Simulation summary

We ran DFT (LDA) on Sb (space group Pm-3m) (at 6 GPa) and found that its density of states within about 0.2 eV of the Fermi level is 0.445 states/eV per atom and its mean Fermi velocity is 16.23 10⁵ m/s.

We ran DFT-PBEsol on CoCu2Ni2 (space group R3m, No. 160) (biaxially strained by +0.75% in the (0001) plane) and found that its density of states within about 0.2 eV of the Fermi level is 0.975 states/eV per atom, its spin polarisation near the Fermi level is -52.41 %, its largest spin moment on one atom is 1.655 μB, its energy relative to the unstrained cell is 1.578 meV/atom and its mean in-plane stress, positive in tension is 3.032 GPa.

We ran AM05 on WAl (space group Cmmm) and found that its density of states within about 0.2 eV of the Fermi level is 0.456 states/eV per atom and its mean Fermi velocity is 6.891 10⁵ m/s.

We ran WC on fcc cobalt metal and found that its density of states within about 0.2 eV of the Fermi level is 1.195 states/eV per atom, its mean Fermi velocity is 3.692 10⁵ m/s, its spin polarisation near the Fermi level is -73.61 % and its largest spin moment on one atom is 1.709 μB. Measurements on Co (cubic close-packed (fcc), nanocrystalline, Fm-3m) find an ordered moment of 1.8 μB (film, 21.6 nm, for Co, 300 K, SQUID magnetometry).

When Co2HfSi2 (space group I4/mmm) (-0.8% biaxial strain in the (001) plane) is calculated with DFT-PBE, the density of states within about 0.2 eV of the Fermi level is 0.486 states/eV per atom, the energy relative to the unstrained cell is 1.787 meV/atom and the mean in-plane stress, positive in tension is -2.853 GPa.

We ran LAK on AuSe2Tl (space group I-4m2, No. 119) (biaxially strained by +0.5% in the (001) plane) and found that its density of states within about 0.2 eV of the Fermi level is 0.727 states/eV per atom and its mean Fermi velocity is 3.824 10⁵ m/s.

When Ca2FeNbO6 (space group P4/mmm, No. 123) is calculated with DFT (LDA), the density of states within about 0.2 eV of the Fermi level is 0.285 states/eV per atom and the spin polarisation near the Fermi level is -59.29 %.

When Pt3In3Sn2 (space group Pmm2) is calculated with DFT-PBEsol, the density of states within about 0.2 eV of the Fermi level is 0.349 states/eV per atom.

When zinc-blende GeSn is calculated with optB88-vdW, the density of states within about 0.2 eV of the Fermi level is 0.046 states/eV per atom.

We ran DFT-PBE on B3AlP2Sb2 (space group Amm2) (+5.4% shear strain between [100] and [010]) and found that its density of states within about 0.2 eV of the Fermi level is 0.165 states/eV per atom, its energy relative to the unstrained cell is 6.718 meV/atom and its shear stress is 2.356 GPa.

We ran DFT-PBE on Ag2CoCu (space group R3m, No. 160) (-3% [0001] uniaxial strain) and found that its density of states within about 0.2 eV of the Fermi level is 0.730 states/eV per atom, its mean Fermi velocity is 4.023 10⁵ m/s, its spin polarisation near the Fermi level is -59.17 %, its largest spin moment on one atom is 1.729 μB, its energy relative to the unstrained cell is 6.643 meV/atom and its uniaxial stress, positive in tension is -4.755 GPa.

When titanium monoarsenide (space group P6_3/mmc, No. 194) (-1% [1-100] uniaxial strain) is calculated with r2SCAN+rVV10, the density of states within about 0.2 eV of the Fermi level is 0.463 states/eV per atom.

When ε-elemental iron is calculated with DFT-PBE, the density of states within about 0.2 eV of the Fermi level is 1.271 states/eV per atom, the mean Fermi velocity is 3.490 10⁵ m/s, the shear modulus (Hill average) is 182.4 GPa, the Young's modulus (Hill average) is 452.3 GPa and the energy relative to the bcc structure is 91.34 meV/atom. Experimentally, Fe (Im-3m) has a shear modulus of 81.4 GPa (polycrystal, 293 K, soft). Experimentally, Fe (ferrite (bcc), Im-3m) has a Young's modulus of 211 GPa (293 K, dynamic technique).

When ReS3TeZr (space group P3m1, No. 156) (biaxially strained by -1.2% in the (0001) plane) is calculated with PBE+D3(BJ), the density of states within about 0.2 eV of the Fermi level is 0.939 states/eV per atom, the energy relative to the unstrained cell is 3.537 meV/atom and the mean in-plane stress, positive in tension is -1.865 GPa.

We ran rev-vdW-DF2 on Cu5Pt (space group Cmmm, No. 65) (+2% strain along the [001] axis, no transverse cell relaxation) and found that its density of states within about 0.2 eV of the Fermi level is 0.324 states/eV per atom.

We ran optB88-vdW on Ni5Pd2 (space group Immm, No. 71) (cell parameters taken from Fe2Ni5) and found that its density of states within about 0.2 eV of the Fermi level is 1.551 states/eV per atom, its spin polarisation near the Fermi level is -73.51 % and its largest spin moment on one atom is 0.659 μB.

When AgAuBiCu (space group P3m1, No. 156) is calculated with DFT-PBE, the density of states within about 0.2 eV of the Fermi level is 0.359 states/eV per atom.

We ran DFT-PBEsol on BaO6Pb2Sr (space group P4/mmm, No. 123) (remark: doubtful) and found that its density of states within about 0.2 eV of the Fermi level is 0.145 states/eV per atom.

We ran DFT-PBEsol on ZrTiGeSi3 (space group C2) (-3% biaxial strain in the (001) plane) and found that its density of states within about 0.2 eV of the Fermi level is 0.360 states/eV per atom.

When Cl2P2SbTa (space group P-6m2, No. 187) (cell parameters taken from SbTaAs2Cl2) is calculated with rev-vdW-DF2, the density of states within about 0.2 eV of the Fermi level is 0.508 states/eV per atom.

We ran vdW-DF-cx on HfN4TiZr2 (space group C2/m, No. 12) (+2% [001] uniaxial strain) and found that its density of states within about 0.2 eV of the Fermi level is 0.372 states/eV per atom.

When CoFe3Mn3 (space group Cm, No. 8) (biaxially strained by -1% in the (100) plane) is calculated with DFT (LDA) (remark: doubtful), the density of states within about 0.2 eV of the Fermi level is 1.490 states/eV per atom.

When tetragonal caesium superoxide (-3.6% (001) biaxial strain, out-of-plane dimension fixed) is calculated with DFT (LDA), the density of states within about 0.2 eV of the Fermi level is 1.993 states/eV per atom, the mean Fermi velocity is 1.150 10⁵ m/s, the energy relative to the unstrained cell is 16.27 meV/atom and the mean in-plane stress, positive in tension is -3.891 GPa.

When C2N3Nb2W3 (space group P-6m2, No. 187) (biaxially strained by +2% in the (0001) plane) is calculated with DFT-PBEsol, the density of states within about 0.2 eV of the Fermi level is 0.265 states/eV per atom.

When NbSe3TeW (space group P3m1, No. 156) (biaxially strained by -1% in the (0001) plane) is calculated with vdW-DF, the density of states within about 0.2 eV of the Fermi level is 0.520 states/eV per atom.

When AsAuClSb (space group P3m1, No. 156) is calculated with DFT (LDA), the density of states within about 0.2 eV of the Fermi level is 0.412 states/eV per atom.

When MoN2W (space group P3m1, No. 156) (biaxially strained by -3% in the (0001) plane) is calculated with RPBE, the density of states within about 0.2 eV of the Fermi level is 0.355 states/eV per atom.

When TiMoN (space group I-4m2) is calculated with WC, the density of states within about 0.2 eV of the Fermi level is 0.520 states/eV per atom.

When rubidium hexabromoantimonate(IV) (space group Fm-3m, No. 225) is calculated with RPBE, the density of states within about 0.2 eV of the Fermi level is 0.332 states/eV per atom.

When PdCd3 (space group Pm-3m) is calculated with PW91, the density of states within about 0.2 eV of the Fermi level is 0.321 states/eV per atom and the mean Fermi velocity is 11.96 10⁵ m/s.

When FePt (space group Pm-3m) is calculated with LAK (remark: not the ground state), the density of states within about 0.2 eV of the Fermi level is 1.131 states/eV per atom, the mean Fermi velocity is 3.887 10⁵ m/s, the spin polarisation near the Fermi level is -74.27 % and the largest spin moment on one atom is 3.338 μB. Experiment gives FePt (CuAuI type, P4/mmm) an ordered moment of 2.8 μB (for Fe, 300 K, atomically ordered).

We ran rev-vdW-DF2 on STaTe (space group R3m, No. 160) and found that its density of states within about 0.2 eV of the Fermi level is 0.920 states/eV per atom and its mean Fermi velocity is 2.279 10⁵ m/s.